Simulation summary

Within HSE06+D3(BJ), Li2TaNbO6 in R3 is found to have a calculated smallest direct gap of 5.055 eV.

Within DFT-PBE, HfSn3O8 in P-42m is found to have a calculated band gap of 1.8 eV.

Within DFT-PBEsol, Y2HfTiO7 in Cm (+1% biaxial strain in the (100) plane, other dimensions held) is found to have a mean distance to the nearest neighbour of 1.949 Å, a shortest distance from Hf to its first shell of neighbours of 1.957 Å and a longest distance from Hf to its first shell of neighbours of 2.005 Å.

Within PBE+D3(BJ), ScIn2P2Bi in P-6m2 is found to have a density of 5.123 g/cm³, a mean distance to the nearest neighbour of 2.711 Å, a lattice constant a of 4.656 Å, a lattice constant c of 9.418 Å and a mean distance from the Bi site to its 5 nearest neighbours of 2.886 Å.

Within DFT-PBEsol, CuAu-type CuInS2 (under an applied pressure of 2 GPa) is found to have an elastic constant C44 of 34.54 GPa, a Poisson's ratio (Hill average) of 0.364, a longitudinal speed of sound in a polycrystal of 4.909 km/s, a transverse speed of sound in a polycrystal of 2.268 km/s and an elastic Debye temperature of 278.9 K. When CuInS2 (I-42d) at ambient pressure is measured, the Debye temperature is 264 K (bulk).

TaNbN2 in Pm (-1% biaxial strain in the (001) plane) was studied in PET-OMAD-S (machine-learned potential), where its energy relative to the unstrained cell equals 4.574 meV/atom and its mean in-plane stress, positive in tension equals -6.964 GPa.

Within DFT-r2SCAN, Al2Ge2O5 in P-3m1 (remark: doubtful: it includes the strain energy of another functional's geometry) is found to have a formation energy of -1.8 eV/atom.

InAlP2 in P3m1 (under biaxial strain of +2% in the (11-20) plane, other dimensions fixed) was studied in GW (G0W0@PBE), where its calculated band gap equals 2.0 eV. Measurements on In0.5Al0.5P (zincblende random alloy, F-43m) find a smallest direct gap of 2.6 eV (film, low-temperature optical absorption).

Within DFT-PBEsol, SrCaRu2O6 in I-42m (under an applied pressure of 12 GPa) is found to have a density of states within about 0.2 eV of the Fermi level of 0.651 states/eV per atom, a spin polarisation near the Fermi level of -14.63 % and a largest spin moment on one atom of 0.666 μB.

CsCl-type FeSi was studied in DFT-PBEsol, where its mean Fermi velocity equals 2.042 10⁵ m/s and its energy relative to the P213 structure equals 7.96 meV/atom.

Within DFT-r2SCAN, SiGe in P21/m (+1% biaxial strain in the (001) plane) is found to have a volume of 22 Å³/atom.

VSnSe4 in P3m1 was studied in PBE+D3(BJ), where its density of states within about 0.2 eV of the Fermi level equals 0.427 states/eV per atom, its spin polarisation near the Fermi level equals 70.16 % and its largest spin moment on one atom equals 1.313 μB.